The (112) surface of KHg2 in Imma was studied in r2SCAN meta-GGA, where its work function equals 2.8 eV. TaHfB$_4$(11$\bar{2}$4) surface in P6/mmm was studied in r2SCAN meta-GGA, where its work function equals 4.0 eV. Within r2SCAN meta-GGA, Os$_3$Ru(0001) surface in P6$_3$/mmc is found to have a work function of 5.3 eV. InSr(010) surface in Fdd2 was studied in r2SCAN meta-GGA, where its work function equals 2.4 eV. Experiment gives FeSn (hexagonal kagome (alternating Fe3Sn and Sn2 layers), P6/mmm) a work function of 4.1 eV (film, (0001) face, secondary electron cut-off photoemission). CoSn-type iron monostannide(20$\bar{2}$1) surface was studied in r2SCAN meta-GGA, where its work function equals 4.2 eV. Within r2SCAN meta-GGA, Ti$_3$GaN$_2$(10$\bar{1}$0) surface in P6$_3$/mmc is found to have a work function of 3.6 eV. Within r2SCAN meta-GGA, the (100) surface of V4NiB4 in C2/m (no spin) is found to have a work function of 3.4 eV. tetragonal dimolybdenum boride(312) surface in I4/mcm was studied in r2SCAN meta-GGA, where its work function equals 4.3 eV. Within r2SCAN meta-GGA, Rh$_2$NiY$_3$(11$\bar{2}$0) surface in P$\bar{3}$m1 (non-spin-polarized) is found to have a work function of 3.4 eV. Within r2SCAN meta-GGA, the (10$\bar{1}$2) facet of ScS (scandium monosulphide) in P6$_3$/mmc is found to have a work function of 2.8 eV. Fe$_3$O$_8$(10$\bar{1}$4) surface in R$\bar{3}$m was studied in r2SCAN meta-GGA, where its work function equals 6.4 eV. Within r2SCAN meta-GGA, HfScC$_2$(10$\bar{1}$4) surface in R$\bar{3}$m is found to have a work function of 4.4 eV.